Calculated properties

SrAg2GaSn (I4mm), fixed SrAg2GaGe cell | r²SCAN | average DOS within approximately ±0.2 eV of the Fermi level 0.371 states/eV per atom | orientationally averaged unscreened plasma frequency 5.786 eV | ab-plane unscreened plasma frequency 5.155 eV | ω_p ∥ c 6.878 eV | bulk resistivity × MFP, directional mean 13.65 10⁻¹⁶ Ω m² | resistivity–mean free path product in the basal plane 15.83 10⁻¹⁶ Ω m²
HfO2 (Pca21), -0.5% uniaxial strain along [100] | LDA | calculated smallest valence-to-conduction band gap at the same k-point 4.457 eV [measured: unstrained HfO2 (monoclinic, P21/c): smallest direct gap 5.61 eV (powder, 300 K, diffuse reflectance)]